We ran DFT (LDA) on FeB-type hafnium monosilicide and found that its volume per atom is 16.4 A^3/atom. In the lab, it shows a volume of 16.97 Å³/atom (diffraction).